{"compound": "Cs₂CdGe₃S₈", "space_group": "P2₁2₁2₁, orthorhombic", "method": "revPBE", "remark": "it relaxed far from the starting structure", "formation energy [eV/atom]": -0.70}
{"compound": "YNiC₂", "space_group": "Amm2, orthorhombic", "method": "r2SCAN+D4", "lattice constant a [Å]": 3.595, "lattice constant b [Å]": 4.477, "lattice constant c [Å]": 5.968, "experimental value": "a = 3.572, b = 4.507, c = 6.032 Å (single crystal, 320 K, single-crystal X-ray diffraction, on the paper's own axes)"}
{"compound": "L21 Co₂MnSn", "method": "HSE06+D3", "remark": "in its own antiferromagnetic order", "magnetic moment [μB/atom]": 0.00, "experimental value": "saturation moment per atom 1.258 μB (5 K, SQUID magnetometry)"}
{"compound": "YAu₂", "space_group": "I4/mmm, tetragonal", "method": "DFT (LDA)", "volume [Å³/atom]": 19.6}
{"compound": "diamond (carbon)", "method": "DFT-HSE06", "elastic constant C33 [GPa]": 1137, "elastic constant C44 [GPa]": 609, "elastic constant C66 [GPa]": 609, "experimental value": "C44 576 GPa (diamond, single crystal, 298 K, adiabatic)"}
{"compound": "PrNi₅", "space_group": "P6/mmm, hexagonal", "method": "r2SCANh", "remark": "4f moments left out", "spin moment of Ni [μB]": 0.65}
{"compound": "Cs2AgBiBr6", "space_group": "Fm-3m", "method": "DFT-HSE06", "elastic constant C33 [GPa]": 33.5, "elastic constant C44 [GPa]": 7.0, "elastic constant C66 [GPa]": 7.0, "experimental value": "C44 10.1 GPa (single crystal, 293 K, Brillouin light scattering)"}
{"compound": "cadmium silicon diphosphide chalcopyrite", "method": "r2SCAN+rVV10", "cohesive energy [eV per atom]": 3.59}
{"compound": "NaYbP2S6", "space_group": "P-1", "method": "SCAN", "lattice constant a [Å]": 6.911, "lattice constant b [Å]": 7.092, "lattice constant c [Å]": 9.106, "cell angle α [degrees]": 87.01, "cell angle β [degrees]": 88.07, "cell angle γ [degrees]": 88.32}
{"compound": "indium monoantimonide", "method": "BEEF-vdW", "lattice constant a [Å]": 6.696, "experimental value": "a = 6.479 Å (298 K)"}
{"compound": "lanthanum(III) phosphate", "space_group": "P2₁/c, monoclinic", "method": "PBE0", "remark": "of the electrons alone, at long wavelengths", "refractive index": 1.78, "birefringence": 0.0581, "experimental value": "refractive index 1.84 (monazite, at 589 nm, greatest principal value)"}
{"compound": "Heusler Pd₂HfAl", "method": "RPBE", "formation energy [eV/atom]": -0.79}